| formula | symmetry | system | experiment | theory | remark | result |
|---|---|---|---|---|---|---|
| trigonal GeSi4C | P3m1, No. 156 | P_Ge center, 1 out of 4 | - | optB88-vdW | doubtful: it includes the strain energy of another functional's geometry | ΔE_sub 1.0 eV |
| monoclinic CdSiO3 | Cm, No. 8 | - | CdSiO3 (phase not stated): formation enthalpy = -271.06 kcal/mol (298 K) | revPBE | doubtful: it relaxed to a cell whose proportions differ from the given one's by over 8% | formation enthalpy -1.6 eV per atom |
| CuPt-type AgPt (11-20) | - | 6.9 Å thin film | - | PBE | - | work function Φ 4.3 eV |
| trigonal MoTiN2 | P-3m1, No. 164 | - | - | PBE | - | mean density of states in a window of roughly ±0.4 eV centred on EF 0.343 states/eV per atom |
| orthorhombic ordered In0.5Ga0.5As0.5P0.5 | Pmm2, No. 25 | Va_P⁰ center (next to 4 Ga), supercell size: 24 atoms, reference: pure elements | - | r²SCAN | - | E_form 3.1 eV |
| cubic ordered InSb0.25As0.75 | P-43m, No. 215 | - | - | PBEsol | doubtful | highest Γ-point phonon frequency of the simulation cell 203.6 cm⁻¹ |
| TiIrO4 | P21/c | - | - | PBEsol | - | unit-cell parameter a 4.883 Å; cell parameter along the b axis 4.842 Å; lattice parameter c 4.874 Å; theoretical density 8.765 g/cm^3; mean nearest-neighbour distance 1.977 Å; interaxial angle β in the conventional cell 91.23 ° |
| GaAlN2 | P3m1 | (11-20) surface, 6.3 Å film | - | PBE | - | E_vac − E_CBM 3.5 eV |
| rhombohedral ordered Ga0.5Al0.5As0.25Sb0.75 | R3m, No. 160 | Si_Al center (site 1 of 2), 1 out of 8 | - | LDA | doubtful | mean density of states in a window of roughly ±0.4 eV centred on EF 0.100 states/eV per atom |
| L10-ordered GaMn (110) | - | 7.5 Å thin film | - | PW91 | - | mean density of states in a window of roughly ±0.2 eV centred on EF 0.648 states/eV per atom; spin polarisation in the vicinity of the Fermi level 13.13 %; largest single-site spin moment (m_max) 2.675 μ_B |
| orthorhombic MoW2Si6 | Fmmm, No. 69 | Va_W⁰ center, 27 atoms per supercell | - | PBE | - | mean density of states in a window of roughly ±0.4 eV centred on EF 0.165 states/eV per atom |
| tetragonal WZrTe8 | P422, No. 89 | - | - | PET-OMat-S (machine-learned potential) | - | formation enthalpy -0.3 eV per atom |
| rhombohedral ordered Sn0.25Ge0.75 (11-20) | R3m, No. 160 | H-capped slab of thickness 8.5 Å | - | PBEsol | - | theoretical bandgap 0.6 eV |
| monoclinic ordered Ge0.3Si0.7 | Cm, No. 8 | Ga_Si center (site 5 of 7), 1 out of 21 | - | PBEsol | - | unit-cell parameter a 6.770 Å; cell parameter along the b axis 3.912 Å; lattice parameter c 16.02 Å; average nearest-neighbor distance at the 4-coordinate dopant site 2.416 Å; volumetric strain based on volume per atom 0.500 % |
| Pd | Fm-3m | (111) surface, 11.2 Å film | Pd (fcc, Fm-3m): mean surface energy = 2.1 J/m² | PBEsol | - | surface energy per unit area 1.7 J m-2 |
| trigonal MoTaCN | P3m1, No. 156 | W_Ta center (next to 6 C), 1 out of 8 | - | r²SCAN | - | mean density of states in a window of roughly ±0.4 eV centred on EF 0.310 states/eV per atom |
| NiCoGeSi | - | slab cut parallel to the (001) plane, film thickness ~9 Å, plane indexed on the ordered lattice, Pt replacing the outermost Co atoms | - | r²SCAN | - | mean density of states in a window of roughly ±0.2 eV centred on EF 0.445 states/eV per atom |
| InN | F-43m | (110) surface, 10.6 Å film | InN (P63mc): electron affinity = 5.8 eV (approximate value) | HSE06 | - | E_vac − E_CBM 4.7 eV |
| rhombohedral TaVC2 | R-3m, No. 166 | - | - | PBEsol | - | mean density of states in a window of roughly ±0.2 eV centred on EF 0.406 states/eV per atom; ⟨vF⟩ 4.937 10⁵ m/s |
| rhombohedral LuYSe2F2 (11-20) | R-3m, No. 166 | 4.0 Å thin film | - | HSE06 | - | theoretical bandgap 3.7 eV |
| rhombohedral Ba2PCl (11-20) | R-3m, No. 166 | 6.9 Å thin film | - | PBE | - | E_vac − E_CBM 2.3 eV |
| fcc Au | - | Va_Au⁰ center, 27 atoms per supercell | - | revPBE+D3(BJ) | - | mean density of states in a window of roughly ±0.4 eV centred on EF 0.242 states/eV per atom |
| SiGe | P1 | - | - | GFN1-xTB (tight binding) | - | average volume per atom 21 Å3/atom |
| Nb4P4SeS3 | C2 | - | - | r²SCAN | doubtful: the average over energy may be far from the value at the Fermi level itself, and can even change the other way | mean density of states in a window of roughly ±0.4 eV centred on EF 0.470 states/eV per atom |
| tetragonal Bi2O2Se | I4/mmm, No. 139 | - | volume = 18.49 Å³/atom (diffraction) | PBE | - | average volume per atom 19 Å3/atom |
| trigonal AlAg | P3m1, No. 156 | Au_Ag center (site 1 of 4), 1 out of 16 | - | PBEsol | - | mean density of states in a window of roughly ±0.4 eV centred on EF 0.324 states/eV per atom |
| hexagonal MoC | P63/mmc, No. 194 | Sn_Mo center, 1 out of 18 | - | PBEsol | - | ΔE_sub 4.4 eV |
| monoclinic Pd2Pt3 (100) | C2/m, No. 12 | 8.0 Å thin film | - | PET-OMAD-S (machine-learned potential) | - | surface energy per unit area 1.7 J m-2 |
| hexagonal MoW2C3 | P-6m2, No. 187 | P_C center (next to 3 Mo and 3 W), 16.7% P-doped | - | r²SCAN | - | unit-cell parameter a 2.958 Å; lattice parameter c 8.753 Å; average nearest-neighbor distance at the 6-coordinate dopant site 2.415 Å; volumetric strain based on volume per atom 5.929 % |
| TiPdSi2 | Pmn21 | - | - | PBE | - | mean density of states in a window of roughly ±0.2 eV centred on EF 0.410 states/eV per atom |
| cubic ordered AlAs0.25P0.75 | P-43m, No. 215 | Al_P⁰ center, 32 atoms per supercell | - | PBEsol | - | mean outward displacement of first-shell atoms from the defect site 0.158 Å; maximum displacement of a host atom from its unrelaxed position 0.221 Å |
| corundum V2O3 (0001) | - | 4.7 Å thin film | - | PBEsol | doubtful | mean density of states in a window of roughly ±0.2 eV centred on EF 0.649 states/eV per atom; spin polarisation in the vicinity of the Fermi level 88.25 %; largest single-site spin moment (m_max) 1.369 μ_B |